First-principles data

Formula	Space group	Case	Method	Remark	Result	experiment
O$_{3}$Y$_{2}$(0001)	R$\bar{3}$c	7.6 Å film	GGA-PBE	-	surface energy 1.33 J/m2	O3Y2 (cubic, Ia-3): mean surface energy 1.66 J/m² (surface enthalpy)
IrRu(11$\bar{2}$0)	P$\bar{6}$m2	8.1 Å film	GGA-PBE	-	density of states within about 0.2 eV of the Fermi level 1.526 states/eV per atom	-
Ba$_{3}$HfO$_{9}$Ti$_{2}$	Pmm2	-	r²SCAN+rVV10	-	computed widest gap near the Fermi level 2.610 eV; computed gap between filled and empty levels 2.610 eV	-
Co$_{3}$Ni$_{3}$Pt$_{2}$	Pmmm	cobalt-site manganese (next to 2 Co, 6 Ni and 4 Pt), 1 in 12	PET-OMat-S (machine-learned potential)	-	substitution energy -0.54 eV	-
CoNiSi$_{2}$(001)	P2$_{1}$	4.4 Å film	PET-OMat-S (machine-learned potential)	-	surface energy 1.27 J/m2	-
ordered InP$_{0.5}$Sb$_{0.5}$(11$\bar{2}$0)	R3m	4.4 Å film	PBE+D3(BJ)	-	electron affinity 3.57 eV	-
Ca$_{2}$N(11$\bar{2}$0)	R$\bar{3}$m	5.3 Å film	GGA-PBE	-	density of states within about 0.2 eV of the Fermi level 0.613 states/eV per atom	-
NaSbTe$_{2}$(11$\bar{2}$0)	P3m1	13.0 Å film	r²SCAN	doubtful: the cells may differ in a second way, such as a distortion that only some of them made, so their differences needn't come from the stated change	computed smallest direct gap 0.870 eV	bulk NaSbTe2 (alloy, Fm-3m): band gap 0.47 eV
Ba$_{3}$O$_{12}$PbS$_{4}$	Pm	-	SevenNet-l3i5 (machine-learned potential)	-	formation energy -1.97 eV/atom	-
InGaSb2	P3m1	(11-20) surface, 4.5 Å film	GGA-PBE	-	computed smallest direct gap 1.337 eV	bulk Ga0.5In0.5Sb (alloy, F-43m): band gap 0.34 eV
O$_{3}$SnZn(001)	C2/m	6.0 Å film	GGA-PBE	-	surface energy 0.61 J/m2	-
wurtzite ZnO	P63mc	(10-10) surface, 8.5 Å film	GGA-PBE	-	surface energy 0.85 J/m2	-
ordered W$_{0.5}$Mo$_{0.5}$O$_{3}$	Pmn2$_{1}$	isolated sheet, 2 layers	rev-vdW-DF2	-	cleavage energy 0.30 J/m2	-
Ag$_{2}$PdSn(11$\bar{2}$0)	P3m1	7.7 Å film	r²SCAN	doubtful: it includes the strain energy of another functional's geometry	surface energy 0.69 J/m2	-
fluorite-type CoSi2	Fm-3m	(111) surface, 15.3 Å film	GGA-PBE	-	work function 4.99 eV	CoSi2 (Fm-3m): work function 4.4 eV (approximate mid-value of reported values)
Bi2Sb2SeTe5	Pm	sheet, 2 layers	PET-OMat-S+D3(BJ) (machine-learned potential)	-	cleavage energy 0.40 J/m2	-
CCaN$_{2}$	R$\bar{3}$m	-	GGA-PBEsol	-	computed band gap 3.50 eV	-
WTiGe2	Pmm2	Ga substituting for Ge (next to 6 Ge, 2 Ti and 4 W), 12.5% Ga	LAK	-	density of states within about 0.4 eV of the Fermi level 0.416 states/eV per atom	-
AsIn	Imm2	neutral missing indium atom, under +2.25% of biaxial strain in the (110) plane, 32-atom cell, As-rich	PET-OMat-S (machine-learned potential)	-	formation energy 2.80 eV	-
CaCdO$_{8}$S$_{2}$	Amm2	-	GGA-PBEsol	-	electron effective mass 0.52 m_e	-
GeSc$_{2}$SeTe$_{3}$(010)	Imm2	8.7 Å film	LDA	-	computed band gap 0.29 eV	-
A15 V3Si	Pm-3n	-	r²SCAN	-	density of states within about 0.4 eV of the Fermi level 1.186 states/eV per atom	-
matlockite ClFPb(100)	-	8.1 Å film	revPBE	doubtful: it includes the strain energy of another functional's geometry	surface energy 0.07 J/m2	-
SSeTi	P3m1	-	PBE+D3(BJ)	-	volume 19.3 Å³/atom	-
CuPt-ordered GaP$_{0.5}$As$_{0.5}$	-	-	GLLB-SC	-	computed band gap 1.81 eV	GaP0.5As0.5 (alloy, F-43m): band gap 2.0 eV (300 K)
galena (PbS)	-	-	GGA-PBE	-	computed band gap 0.31 eV	band gap 0.4 eV (galena)
AgAs$_{2}$CuTe$_{2}$	Pmn2$_{1}$	tellurium-site selenium (next to 3 Ag and 1 As), 1 in 8	AM05	doubtful: it includes the strain energy of another functional's geometry	substitution energy -0.33 eV	-
Mn2BiAs	P-6m2	(11-20) surface, 7.6 Å film	WC	-	magnetic moment 1.59 μB/atom	-
Hg$_{2}$S$_{2}$TeZn	Cm	neutral mercury-on-tellurium antisite, 30-atom cell	HSE06+D3(BJ)	-	computed widest gap near the Fermi level 1.087 eV; computed gap between filled and empty levels 0.000 eV	-
ScBi2FeO6	R3	-	mBJ	not the ground state	largest spin moment on one atom 4.123 μB	-
ScN	Fm-3m	neutral N vacancy, 32-atom cell, N-rich	LDA	-	formation energy 3.99 eV	-
AlBN$_{2}$	Cm	neutral missing boron atom (site 1 of 3), 36-atom cell	PBE+D3(BJ)	-	mean outward shift of the defect site's first shell of neighbours 0.286 Å; largest shift of a host atom 0.309 Å	-